Calculated properties

At the PET-MAD-S 1.6 (machine-learned potential) level, PbCd₂SSe₂ in P-3m1, trigonal ((0001) in-plane biaxial strain of +3.6%) (remark: without LO-TO splitting) shows a top zone-centre optical mode of 204 1/cm. At the GFN1-xTB (tight binding) level, Sn2Si3 in Cm (+2% biaxial strain in the (001) plane) (remark: without LO-TO splitting) shows a top zone-centre optical mode of 477 1/cm. At the DFT (PBE) level, rhombohedral elemental antimony in R-3m, rhombohedral ((0001) in-plane biaxial strain of -2%) (remark: without LO-TO splitting) shows a top zone-centre optical mode of 146 1/cm. In the lab, unstrained Sb (rhombohedral beta-phase (grey arsenic type), R-3m) shows a highest zone-centre phonon of 149.2 cm⁻¹ (Raman spectroscopy). According to PET-MAD-S 1.6 (machine-learned potential), α-ditantalum carbide in P-3m1, trigonal (-1.5% (0001) biaxial strain, out-of-plane dimension fixed) (remark: without LO-TO splitting) has a top zone-centre optical mode of 627 1/cm. At the DFT (r2SCAN) level, CdZnSeTe in R3m (remark: without LO-TO splitting) shows a top zone-centre optical mode of 204 1/cm. At the MACE-MPA-0 (machine-learned potential) level, Sn2Zn3O5 in R3m (remark: without LO-TO splitting) shows a top zone-centre optical mode of 533 1/cm. According to DFT (PBE), Sc₃AlGe in Pm-3m, cubic (remark: without LO-TO splitting) has a top zone-centre optical mode of 374 1/cm. According to DFT (r2SCAN), Zr₂Cd in I4/mmm, tetragonal (remark: without LO-TO splitting) has a top zone-centre optical mode of 178 1/cm. At the PET-OMat-S (machine-learned potential) level, ordered Hg₀.₄Cd₀.₆S₀.₄Se₀.₆ in R3m, rhombohedral (remark: without LO-TO splitting) shows a top zone-centre optical mode of 258 1/cm. According to DFT (r2SCAN), beta-Ti3Au in Pm-3n (+0.8% biaxial strain in the (001) plane) (remark: without LO-TO splitting) has a top zone-centre optical mode of 315 1/cm. At the PET-OMat-S (machine-learned potential) level, CaGa₂ in P6₃/mmc, hexagonal ((0001) in-plane biaxial strain of -1%) (remark: without LO-TO splitting) shows a top zone-centre optical mode of 223 1/cm. According to SevenNet-l3i5 (machine-learned potential), TiMoN2 in P4/mmm (remark: without LO-TO splitting) has a top zone-centre optical mode of 408 1/cm. According to PET-OMAD-S (machine-learned potential), ordered Ta₀.₅Nb₀.₅P in P-6m2, hexagonal (at 4 gigapascals) (remark: without LO-TO splitting) has a top zone-centre optical mode of 409 1/cm. At the MACE-MPA-0 (machine-learned potential) level, BaCaTiO₄ in I4mm, tetragonal (remark: without LO-TO splitting) shows a top zone-centre optical mode of 593 1/cm. At the DFT (LDA) level, PbHgS2 in R-3m (at 6 GPa) (remark: without LO-TO splitting) shows a top zone-centre optical mode of 266 1/cm. At the DFT (PBEsol) level, open-framework Si (Si24) in Cmcm (remark: without LO-TO splitting) shows a top zone-centre optical mode of 528 1/cm. Experiment gives Si (diamond cubic, Fd-3m) a highest zone-centre phonon of 520.4 cm⁻¹ (Raman spectroscopy).